Task: estimate the MACE-MPA-0 (machine-learned potential) result for layered LiCoO₂.
Answer: cell volume per atom 8.5 Å3/atom
Measurements on LiCoO2 (R-3m) find a volume of 8.04 Å³/atom (298 K, diffraction).